DFT-PBEsol gives Al₃CuCo₂ [C2/m] ((001) biaxial strain, ε∥ = -3.6%, ε⊥ = 0) an electronic density of states near the Fermi level (within about 0.2 eV) of 0.609 states/eV per atom, a spin polarisation near the Fermi level of -20.91 % and a largest on-site spin moment of 0.455 Bohr magnetons. PBE+rVV10L gives a 2D sheet of SnMoS₂Te₂ (lattice fixed to that of MoReS₂Te₂) (remark: doubtful) a work function of 4.44 eV. Tersoff (force field) predicts that hexagonal-diamond Ge [P63/mmc] (+2.4% biaxial strain in the (0001) plane) has an elastic strain energy of 14.25 meV atom⁻¹ and an average in-plane normal stress (+ tensile, − compressive) of 4.030 GPa. DFT-PBE predicts that a sheet of Zr2Se3S has an ionization energy of 5.64 eV. DFT-PBEsol predicts that TiSiO₄ [Fmmm] has a calculated Eg^dir of 3.478 eV. DFT (r2SCAN) gives NiAgRbF₅ [Imma] a largest on-site spin moment of 1.670 Bohr magnetons. HSEsol gives ErLiSe₂ [R3̄m] a largest on-site spin moment of 3.002 Bohr magnetons. hybrid DFT (HSE06) gives TaNF [Cmmm] a calculated energy band gap of 0.00 eV. PBE+D3(BJ) predicts that Mo4S5Se3 [P3m1] (remark: doubtful) has a one-third of the trace of the high-frequency dielectric tensor of 13.55 and a polarization-averaged long-wavelength refractive index of 3.681. rev-vdW-DF2 gives SnF4 [I4/mmm] (+1.6% biaxial strain in the (001) plane, other dimensions held) an elastic strain energy of 4.386 meV atom⁻¹ and an average in-plane normal stress (+ tensile, − compressive) of 4.035 GPa. DFT-PBEsol predicts that WMoZn₆N₈ [Pm] ((010) biaxial strain, ε = +0.5%) has a volume per atom of 12.1 Å^3/atom. hybrid DFT (HSE06) gives In₅P₃As₂ [Cm] a calculated energy band gap of 1.03 eV. Measurements on In5P3As2 (alloy, F-43m) find a band gap of 0.93 eV (film, 4 K, photoluminescence). DFT-PBEsol predicts that LiBiO3 [R-3c] has a calculated Eg^dir of 0.823 eV. Measurements on LiBiO3 (Pccn) find an optical gap of 1.8 eV (diffuse reflectance). DFT-PBE predicts that a 2D sheet of CrSiTe₃ (+3% in-plane biaxial strain) has an E_vac − E_CBM of 4.49 eV. DFT-PBE predicts that Ir₂GdKS₆ [P4/mmm] (at a pressure of 2 GPa) has a lattice parameter a of 4.574 angstrom, a c-axis lattice parameter of 9.591 angstrom, a volumetric mass density of 6.399 g/cc, an average nearest-neighbor distance of 2.499 angstrom, a shortest center-to-vertex distance in the Gd coordination polyhedron of 2.954 angstrom and a largest Gd–ligand distance in the first coordination shell of 3.234 angstrom. PBEsol+SOC gives Al₃PAs₂ [Imm2] (uniaxial ε_[010] = +2%, ε⊥ = 0) a CBM effective mass of 0.32 m0.